Simulation summary

At the PBEsol level, FeCo3Pt (P21/m) (at 8 GPa) shows a computed band gap E_g of 0.00 eV. According to r²SCAN, Cs₃YF₆ (Fm3̄m) (remark: doubtful) has a directionally averaged hole effective mass (harmonic mean) of 1.421 m_0. At the HISS level, Y2TaN3O (Immm) (on the lattice of La2TaN3O) shows a computed band gap E_g of 2.01 eV. According to PBEsol, PbFCl-type lanthanum fluoride sulfide (ε_biax = -0.5% in the (001) plane) (remark: without LO-TO splitting) has a highest Γ-point phonon frequency of 335 cm⁻¹. At the PBEsol level, Cu₃POSe₃ (Cm) shows a volume per atom of 18.2 Å³/atom. At the r²SCAN level, Y₄GaInN₆ (C2/m) shows a computed band gap E_g of 1.62 eV. According to r²SCAN, CsDyO2 (R-3m) (on the lattice of RbDyO2) has a mean Fermi speed of 0.564 10⁵ m/s, a spin polarization near the Fermi level of -100 % and a maximum local spin moment of 4.811 Bohr magnetons. At the MACE-MPA-0 (machine-learned potential) level, NbGaO₂ (R3̄m) shows a G_VRH of 42.58 GPa, a Young's modulus (Voigt–Reuss–Hill average) of 106.2 GPa, an elastic stiffness coefficient c11 of 167.1 GPa, an elastic stiffness coefficient c12 of 87.08 GPa, an elastic stiffness coefficient c13 of 5.39 GPa and an elastic stiffness coefficient c33 of 128.2 GPa. At the PBEsol level, dry ice (carbon dioxide) (at a pressure of 4 GPa) shows an electron effective mass of 0.79 m_0. According to PET-OMat-S (machine-learned potential), V₂CuAl₂Ga (I4/mmm) has an enthalpy of formation of -0.19 eV/atom. At the r²SCAN level, CuGeP₂ (Cm) shows a volume per atom of 18.6 Å³/atom. At the TM level, Hf₃ZrS₆Se₂ (C2/m) shows a directionally averaged hole effective mass (harmonic mean) of 0.325 m_0. At the HSE12s level, manganese disulfide (P3̄m1) shows a magnetic moment of 1.00 Bohr magnetons per atom. According to PBEsol, Ag3CuRu2 (Amm2) has a near-Fermi-level density of states (DOS, window half-width ≈ 0.2 eV) of 1.172 states/eV per atom, a spin polarization near the Fermi level of -16.34 % and a maximum local spin moment of 0.308 Bohr magnetons. According to rVV10, Ga2As2Se3Te3 (P2/m) (remark: without LO-TO splitting) has a highest Γ-point phonon frequency of 204 cm⁻¹. As measured, MgCu2SiS4 (Pmn21) has a band gap of 3.2 eV (powder, UV/Vis/NIR diffuse reflectance). At the LDA level, MgCu₂SiS₄ (I4̄2m) shows a computed smallest direct gap of 1.605 eV. According to HISS, C6Cl2N2S4 (P21/c) (at 8 GPa) has a computed band gap E_g of 0.82 eV. According to vdW-DF-cx, TiSiC2 (R3m) has a computed smallest direct gap of 1.388 eV. At the PBEsol+D3 level, Ge₃As₂Sb (C2/m) (remark: doubtful: it relaxed to a cell whose proportions differ from the given one's by over 8%) shows a volume per atom of 23.9 Å³/atom. According to r²SCAN, CoCu₇ (P6̄m2) (same cell size and shape as AgCu₇) has a ⟨d_NN⟩ of 2.403 Å and a ⟨d_NN⟩ (Co site, 11-fold coordination) of 2.552 Å. At the HSE06 level, RbKCdTe (F-43m) shows a computed smallest direct gap of 1.957 eV, a directionally averaged hole effective mass (harmonic mean) of 0.448 m_0, a G_VRH of 7.88 GPa, a Young's modulus (Voigt–Reuss–Hill average) of 19.81 GPa, an elastic stiffness coefficient c11 of 21.46 GPa and an elastic stiffness coefficient c12 of 9.69 GPa. According to EAM (force field), CuAl₈ (I4/mmm) has an incompressibility of 89 GPa. According to HISS, SrPtH₄ (Immm) (shear strain of +3.38% between the [001] and [100] directions) has a computed smallest direct gap of 3.313 eV, a directionally averaged hole effective mass (harmonic mean) of 0.573 m_0, an E(ε) − E(0) of 0.504 meV/atom and a shearing stress (τ) of 0.389 GPa. At the B3PW91 level, NaCl-type magnesium selenide (at a pressure of 2 GPa) shows a volume per atom of 19.9 Å³/atom.